compound, space group, theory, volume per atom [Å³/atom], expt.
Mg2RuSn, P6_3/mmc, DFT (r2SCAN), 19.3, -
Gd6TeO12, R-3, DFT (r2SCAN), 14.2, -
Li4Sr3Ge2N6, C2/m, r2SCANh, 12.8, volume 12.94 Å³/atom (diffraction)
TlEr3Te2, C2/m, r2SCAN+rVV10, 28.4, -
Hf4AlP, I422, DFT (r2SCAN), 18.8, -
NbBO4, I4_1/amd, r2SCAN+rVV10, 8.8, volume 8.81 Å³/atom (diffraction)
MnV2O5, Cmcm, hybrid DFT (HSE06), 13.2, -
ordered Cd0.2Zn0.8O, Cmc2_1, DFT (r2SCAN), 12.6, -
Sr2O(CN2), Ibam, rev-vdW-DF2, 16.2, -
Mg2HgSe3, Cmc21, HSEsol, 26.6, -
Fe3Ir5, Cmmm, DFT (r2SCAN), 13.6, -
Ta4Mo3, C2/m, DFT (r2SCAN), 16.8, -
GaSiTe, R-3m, r2SCAN+rVV10, 26.6, -
DySCl, P2_1/c, r2SCAN+rVV10, 24.1, -
TiNb4Mo3, P4/mmm, DFT (r2SCAN), 16.8, -
YAgIn2, I4/mmm, DFT (r2SCAN), 23.0, -
Ti3GeO8, P2/m, r2SCANh, 10.0, -
CaHfN2, R-3m, r2SCANh, 13.0, -
MgSnSb2, I4_1/amd, r2SCAN+rVV10, 27.1, -
Ca5Si7, Cmcm, vdW-DF-cx, 21.6, -
Pr3Ni4Ga2, C2/m, DFT (r2SCAN), 19.1, -
Y2Ru3Ga9, Cmcm, DFT (r2SCAN), 16.6, -
CaPb3, Pm-3m, DFT (r2SCAN), 29.7, volume 29.25 Å³/atom (diffraction)
Er4Ni3Ga, Pmm2, DFT (r2SCAN), 19.9, -
CsNdCdTe3, Cmcm, DFT (r2SCAN), 39.9, "volume 38.20 Å³/atom (293 K, diffraction)"
BaPtGaSn2, I4mm, DFT (r2SCAN), 25.4, -
Ca3GeN, Pm-3m, DFT (r2SCAN), 22.0, volume 21.53 Å³/atom (diffraction)
CuFeO3, Cmmm, r2SCAN+U, 10.4, -
LaAsO4, I4_1/amd, r2SCAN+rVV10, 14.8, -
NiAs2O6, P-31m, DFT (r2SCAN), 9.7, -
CuBeGaSe3, Cm, r2SCAN+rVV10, 19.9, -
Ga4TiO8, C2/m, r2SCANh, 11.1, -